First-principles data

We ran optB88-vdW on spinel CdIn₂S₄ and found that its lattice parameter a is 10.990 Å. Experiment gives it a = 10.82 Å.
When KAg2SbS4 in I-42m is calculated with AM05, the lattice parameter a is 6.667 Å and the unit-cell edge length c is 9.144 Å. In the lab, it shows a = 6.886, c = 8.438 Å (crystal structure determination).
We ran DFT-PBEsol on M'-YTaO₄ and found that its lattice parameter a is 5.100 Å, its lattice constant b is 5.419 Å, its unit-cell edge length c is 5.284 Å and its β is 96.69 °. Experimentally, it has a = 5.109, c = 5.296 Å (powder, synchrotron X-ray diffraction, on the paper's own axes).
When BeSO₄ in I4̄ is calculated with AM05, the lattice parameter a is 4.601 Å and the unit-cell edge length c is 6.949 Å. In the lab, BeSO4 (I-4) shows a = 4.49, c = 6.9 Å (diffraction).